Q: What does r2SCAN+SOC give for NbTa2Mo3 (space group Cmm2)?
A: The energy of formation is -0.04 eV/atom.

Q: What does DFT-r2SCAN give for Ti2LiSb3 (space group P-4m2)?
A: The energy of formation is -0.43 eV/atom.

Q: What does DFT-PBEsol give for Au4CuSi (space group Cmmm) (remark: without LO-TO splitting)?
A: The top optical phonon is 226 cm-1.

Task: estimate the DFT-PBEsol result for BaMgAu2In2 (space group P-3m1).
Answer: calculated band gap 0.00 eV

Q: What does GFN1-xTB (tight binding) give for Ge3C (space group R3m)?
A: The lowest optical phonon at the zone centre (negative if imaginary) is 62.94 cm⁻¹.

Task: estimate the vdW-DF result for GaTaO4 (space group C2/m) (remark: doubtful: it includes the strain energy of another functional's geometry).
Answer: energy of formation -2.55 eV/atom

Q: What does DFT-PBEsol give for KGaPH (space group P3m1)?
A: The static permittivity is 10.0.

Q: What does DFT-PBEsol give for NaGaSnO4 (space group I-4)?
A: The volume is 16.0 Å³/atom.

Q: What does SevenNet-l3i5 (machine-learned potential) give for Ba4PdPt3Te4 (space group C2)?
A: The transverse speed of sound in a polycrystal is 1.594 km/s and the elastic Debye temperature is 171.5 K.

Task: estimate the DFT-r2SCAN result for WAl (space group Fd-3m).
Answer: lattice constant a 6.221 Å, density 11.63 g/cm³ and mean distance to the nearest neighbour 2.694 Å

Task: estimate the DFT-HSE06 result for MgIn2SnAs4 (space group I-42m) (under biaxial strain of +1% in the (001) plane).
Answer: calculated band gap 0.74 eV

Task: estimate the DFT (LDA) result for Mg2SeTe (space group P4/mmm).
Answer: calculated smallest direct gap 0.776 eV

Q: What does DFT-r2SCAN give for ZrSi3C4 (space group P-4m2)?
A: The volume is 11.7 Å³/atom.

Task: estimate the DFT-r2SCAN result for Ba4SrAu2S8 (space group I4/mmm).
Answer: density 5.237 g/cm³, mean distance to the nearest neighbour 2.662 Å, lattice constant a 9.993 Å, lattice constant c 8.175 Å and mean distance from S to its nearest neighbour 2.405 Å

When unstrained OsB2 (Pmmn) is measured, the volume is 9.18 Å³/atom (diffraction).
Q: What does AM05 give for orthorhombic OsB2 (space group Pmmn) (under biaxial strain of +2% in the (001) plane)?
A: The volume is 9.3 Å³/atom.

Task: estimate the MACE-MPA-0 (machine-learned potential) result for YbNi2Si2 (space group I4/mmm) (under biaxial strain of +0.75% in the (100) plane).
Answer: energy relative to the unstrained cell 1.133 meV/atom and mean in-plane stress, positive in tension 1.571 GPa

In experiments on SrSi2 (I41/amd), the formation enthalpy is -0.4177 eV/atom (298 K, Knudsen effusion mass spectrometry and weight loss).
Q: What does DFT-PBEsol give for SrSi2 (space group Pnma)?
A: The energy of formation is -0.36 eV/atom.

Q: What does rMS-RPBEl give for TaNbMo2 (space group F-43m)?
A: The volume is 16.5 Å³/atom.

Task: estimate the HSE03 result for In4NAs3 (space group Pmm2).
Answer: density of states within about 0.2 eV of the Fermi level 0.023 states/eV per atom

Task: estimate the DFT-PBEsol result for MgZnO2 (space group Cmmm) (+1% biaxial strain in (001), no Poisson relaxation).
Answer: energy relative to the unstrained cell 1.215 meV/atom and mean in-plane stress, positive in tension 2.280 GPa

Task: estimate the r2SCAN+D3(BJ)-ATM+SOC result for TlMgRhI6 (space group P312).
Answer: energy of formation -0.89 eV/atom

Task: estimate the SevenNet-l3i5 (machine-learned potential) result for VTa2NbC4 (space group P4/mmm).
Answer: energy of formation -0.55 eV/atom

Q: What does DFT-HSE06 give for Sr4Se2BrCl3 (space group Cm)?
A: The calculated band gap is 4.46 eV.

Q: What does r2SCAN+D3(BJ) give for Cd2SnS2Te (space group P3m1)?
A: The hole mass (harmonic mean over directions) is 0.340 m_e.

Experiment gives Pd (Fm-3m) a plasma energy of 5.67 eV (from infrared Drude fit, optical).
Q: What does DFT-PBEsol give for hcp Pd (space group P63/mmc) (remark: doubtful)?
A: The Drude plasma energy (in the basal plane) is 6.799 eV.

Task: estimate the HSE06+D3(BJ) result for HfSnS2Se2 (space group Cm).
Answer: volume 23.2 Å³/atom

Q: What does mBEEF give for ScRhZn3Cd (space group R3m)?
A: The volume is 15.7 Å³/atom.

Q: What does HSE06+D3 give for H4GeNCl3 (space group R3) (pressure: 2 GPa)?
A: The lattice constant a is 7.059 Å, the lattice constant c is 9.707 Å, the density is 2.343 g/cm³, the mean distance to the nearest neighbour is 1.611 Å, the shortest distance from Ge to its first shell of neighbours is 2.382 Å and the longest distance from Ge to its first shell of neighbours is 2.382 Å.

Task: estimate the DFT-r2SCAN result for Ca2BrCl7 (space group P1).
Answer: density 2.478 g/cm³, mean distance to the nearest neighbour 2.487 Å, lattice constant a 5.269 Å, lattice constant b 7.622 Å, lattice constant c 7.745 Å and mean distance from Cl to its nearest neighbour 2.410 Å

Task: estimate the DFT-PBEsol result for BaMgZn (space group P4/nmm).
Answer: elastic constant C44 14.51 GPa, Drude plasma energy (mean over directions) 3.893 eV, Drude plasma energy (in the basal plane) 4.554 eV, Drude plasma energy (along c) 1.994 eV, resistivity times mean free path, ρλ (mean over directions) 16.50 10⁻¹⁶ Ω m² and resistivity times mean free path, ρλ (in the basal plane) 12.10 10⁻¹⁶ Ω m²

Task: estimate the DFT-r2SCAN result for MgZn3Se2Te2 (space group P3m1) (under biaxial strain of -1.2% in the (0001) plane).
Answer: volume 26.3 Å³/atom

Q: What does DFT-PBEsol give for LiScAgGa (space group I-4m2)?
A: The volume is 16.1 Å³/atom.